DFT results

According to r2SCAN+SOC, V2Sn (I4/mmm) (at 9 GPa) has a calculated bandgap energy of 0.00 eV. At the LAK level, B2 CoGa (+3% biaxial strain in the (111) plane) shows a calculated bandgap energy of 0.00 eV. At the WC level, 2H-CuAlO2 shows a calculated bandgap energy of 1.94 eV. At the Hartree-Fock level, KLa2NbO6 (C2/m) (+3% biaxial strain in the (010) plane) shows a calculated bandgap energy of 12.80 eV. At the PBEsol level, BaCd2CuO4 (Amm2) shows a calculated bandgap energy of 0.00 eV. At the r2SCAN+SOC level, Ti3Cu (Pm-3n) shows a calculated bandgap energy of 0.00 eV. According to DD-RSH-CAM, SrO2 (C2/c) (at 10 GPa) has a calculated bandgap energy of 6.52 eV. According to DD-RSH-CAM, ordered In0.25Al0.75As (I-42m) has a calculated bandgap energy of 2.08 eV. According to HSE06, ordered PbS0.25Se0.5Te0.25 (R3m) (at 6 GPa) has a calculated bandgap energy of 0.50 eV. According to HSE06, Sc5CuS8 (F-43m) has a calculated bandgap energy of 2.12 eV. Experiment gives Cu (Fm-3m) a band gap of 0 eV (a metal, no gap). According to LDA+SOC, hcp Cu has a calculated bandgap energy of 0.00 eV. At the r2SCAN0 level, B2NP (Pmc21) (+1.2% biaxial strain in the (001) plane) shows a calculated bandgap energy of 2.71 eV. At the HSE06 level, Na2PtSe2 (Cmc21) shows a calculated bandgap energy of 1.82 eV. According to M05-2X, Cu2In2S3Te (C2) (+1.2% shear strain between [100] and [010]) has a calculated bandgap energy of 3.57 eV. According to evGW0@PBEsol, GeSi5 (Imm2) (on the lattice of SnSi5) has a calculated bandgap energy of 1.09 eV. According to WC, TiPt2Se6 (P-3m1) (at 8 GPa) has a calculated bandgap energy of 0.00 eV. At the mBEEF level, CaHfPt2Al (I-4m2) shows a calculated bandgap energy of 0.00 eV. At the HSE06 level, ordered Cd0.6Hg0.4S0.6Se0.4 (R3m) shows a calculated bandgap energy of 0.80 eV. According to HSE06, ordered Sn0.25Ge0.75Te (R3m) (remark: doubtful) has a calculated bandgap energy of 0.24 eV. According to PBEsol, In4GaAs3Sb2 (R3m) (+1% biaxial strain in the (11-20) plane) has a calculated bandgap energy of 0.00 eV. At the PBEsol level, ordered In0.5Ga0.5P0.25As0.75 (R3m) (at 4 GPa) (remark: doubtful: the gap is so narrow that the bands may be crossed or inverted) shows a calculated bandgap energy of 0.04 eV. According to BEEF-vdW, ZnHfAs2 (R-3m) has a calculated bandgap energy of 0.00 eV. When unstrained SiP (Cmc21) is measured, the band gap is 1.71 eV. According to r2SCAN+D3(BJ), SiP (P-3m1) (-0.5% biaxial strain in the (0001) plane) has a calculated bandgap energy of 0.64 eV. According to TASK, KYO2 (P63/mmc) has a calculated bandgap energy of 5.90 eV.